DFT results

formula  symmetry  system  measured  method  result
PbSb2O6-type strontium metaantimonate  -  (0001) in-plane biaxial strain of -2.4%  unstrained SrSb2O6 (P-31m): a = 5.272, c = 5.366 Å  DFT (PBE)  unit-cell parameter a 5.225 angstrom; cell length c 5.588 angstrom; ρ 5.368 g/cm3; average distance from each atom to its closest neighbor 2.066 angstrom; shortest Sb nearest-neighbour distance 2.005 angstrom; largest Sb–ligand distance in the first coordination shell 2.005 angstrom
Mg2PdAg  P4/mmm  -  -  DFT (PBE)  unit-cell parameter a 3.233 angstrom; cell length c 6.643 angstrom; ρ 6.286 g/cm3; average distance from each atom to its closest neighbor 2.796 angstrom; shortest Mg nearest-neighbour distance 2.764 angstrom; largest Mg–ligand distance in the first coordination shell 3.537 angstrom
ordered In0.75Ga0.25P  P3m1  uniaxial [1-100] strain of +1%  -  DFT (r2SCAN)  unit-cell parameter a 4.113 angstrom; cell length c 26.91 angstrom; ρ 4.563 g/cm3; average distance from each atom to its closest neighbor 2.488 angstrom; shortest P nearest-neighbour distance 2.371 angstrom; largest P–ligand distance in the first coordination shell 2.567 angstrom
Pb2AlNbO6  Pmm2  +0.75% biaxial strain in the (001) plane  -  DFT (LDA)  unit-cell parameter a 3.932 angstrom; lattice parameter b 7.796 angstrom; cell length c 3.908 angstrom; ρ 8.738 g/cm3; average distance from each atom to its closest neighbor 2.040 angstrom; shortest Al nearest-neighbour distance 1.921 angstrom
ordered W0.5Mo0.5N  P3m1  -  -  DFT (LDA)  unit-cell parameter a 2.903 angstrom; cell length c 6.263 angstrom; ρ 11.18 g/cm3; average distance from each atom to its closest neighbor 1.971 angstrom
ZnSnCaO3  P4mm  at 4 GPa  -  rev-vdW-DF2  unit-cell parameter a 3.911 angstrom; cell length c 11.14 angstrom; ρ 5.307 g/cm3; average distance from each atom to its closest neighbor 2.121 angstrom; shortest Ca nearest-neighbour distance 2.266 angstrom; largest Ca–ligand distance in the first coordination shell 2.271 angstrom
Ti3NbO8  P2/m  (010) in-plane biaxial strain of -1%  -  DFT (PBEsol)  unit-cell parameter a 4.611 angstrom; lattice parameter b 2.977 angstrom; cell length c 9.229 angstrom; ρ 4.779 g/cm3; average distance from each atom to its closest neighbor 1.956 angstrom; shortest Ti nearest-neighbour distance 1.930 angstrom
niobium digermanide  Fddd  -  NbGe2 (CrSi2 type, P6222): density = 8.2 g/cm³ (x-ray density)  DFT (PBE)  unit-cell parameter a 5.027 angstrom; lattice parameter b 8.836 angstrom; cell length c 8.919 angstrom; ρ 7.987 g/cm3; average distance from each atom to its closest neighbor 2.648 angstrom; min. NN distance for Nb 2.681 angstrom
wurtzite BeS  P63mc  -  BeS (cubic, F-43m): density = 2.36 g/cm³ (298 K)  DFT (PBE)  unit-cell parameter a 3.439 angstrom; cell length c 5.667 angstrom; ρ 2.350 g/cm3; average distance from each atom to its closest neighbor 2.110 angstrom; shortest S nearest-neighbour distance 2.110 angstrom; largest S–ligand distance in the first coordination shell 2.120 angstrom
magnesium diiodide  R-3m  (0001) in-plane biaxial strain of +3%  unstrained MgI2 (hexagonal, P-3m1): density = 4.43 g/cm³  PBE+D3(BJ)  unit-cell parameter a 4.248 angstrom; cell length c 20.20 angstrom; ρ 4.391 g/cm3; average distance from each atom to its closest neighbor 2.946 angstrom; shortest I nearest-neighbour distance 2.946 angstrom; largest I–ligand distance in the first coordination shell 2.946 angstrom
In2Ti4CO  P-3m1  (0001) in-plane biaxial strain of -1.5%  -  DFT (PBEsol)  unit-cell parameter a 3.045 angstrom; cell length c 14.02 angstrom; ρ 6.624 g/cm3; average distance from each atom to its closest neighbor 2.301 angstrom; shortest O nearest-neighbour distance 2.097 angstrom; largest O–ligand distance in the first coordination shell 2.097 angstrom
Ti8Si5Ge3  P2/m  -  -  DFT (PBEsol)  unit-cell parameter a 4.326 angstrom; lattice parameter b 3.616 angstrom; cell length c 15.10 angstrom; ρ 5.227 g/cm3; average distance from each atom to its closest neighbor 2.602 angstrom; conventional unit cell angle β 94.35 deg
Ca2PbF6  P-3m1  -  -  DFT (PBE)  unit-cell parameter a 4.017 angstrom; cell length c 9.840 angstrom; ρ 4.846 g/cm3; average distance from each atom to its closest neighbor 2.387 angstrom
TaTiPb2O6  P4/mmm  uniaxial [110] strain of +0.8%  -  DFT (PBE)  unit-cell parameter a 4.040 angstrom; cell length c 8.082 angstrom; ρ 9.307 g/cm3; average distance from each atom to its closest neighbor 2.159 angstrom; shortest Ti nearest-neighbour distance 2.020 angstrom; largest Ti–ligand distance in the first coordination shell 2.030 angstrom
O3-lithium cobalt dioxide  -  -  a = 2.817, c = 14.045 Å (layered rhombohedral), density = 5.1 g/cm³ (layered, theoretical density)  DFT (PBEsol)  unit-cell parameter a 2.815 angstrom; cell length c 13.80 angstrom; ρ 5.149 g/cm3; average distance from each atom to its closest neighbor 1.951 angstrom
TaBiS4  P-6m2  -  -  PBE+D3(BJ)  unit-cell parameter a 3.458 angstrom; cell length c 12.33 angstrom; ρ 6.736 g/cm3; average distance from each atom to its closest neighbor 2.614 angstrom